We ran SOGGA11 on AuCuTe (space group Cmcm) and found that its E_form is -0.01 eV atom⁻¹. We ran r²SCAN on In5AlP3Sb3 (space group Amm2, no. 38) and found that its longest center-to-vertex distance in the P coordination polyhedron is 2.978 Å. We ran LMBJ on As2SO2 (space group C2, no. 5) ((001) plane strained biaxially by +3%) and found that its effective mass of electrons is 1.08 m0. When SrFeRhAs2 (space group F222, no. 22) (I-4m2 site ordering) is calculated with r²SCAN, the unit-cell parameter a is 5.646 Å, the length of lattice vector b is 5.647 Å, the cell parameter along the c axis is 11.99 Å, the density is 6.886 g/cm^3 and the mean nearest-neighbour (NN) spacing is 2.560 Å. When SrO (Fm-3m) is measured, the refractive index is 1.871 (at 589 nm). We ran HSE on SrO (space group P63/mmc, no. 194) and found that its threshold energy for strong absorption (10 per micrometer) is 4.889 eV, its reflectance (589 nm) is 9.602 %, its index of refraction at 589 nm is 1.898, its 589 nm extinction coefficient is 0.000, its index of refraction at 193 nm is 2.351 and its 193 nm extinction coefficient is 0.436. When CBr2Se4 (Pna21) is measured, the volume is 26.82 Å³/atom (diffraction). We ran r2SCAN+D3(BJ) on CBr2Se4 (space group Pna21) and found that its cell volume per atom is 27.0 A^3/atom. When C4H10Se (space group P21, no. 4) (at 4 GPa) is calculated with mTASK, the hole effective mass (harmonic mean over directions) is 4.304 m0. When Cr3GaC2 (space group P63/mmc) (+0.5% uniaxial strain along [11-20]) is calculated with HSE, the calculated band-gap energy is 0.00 eV.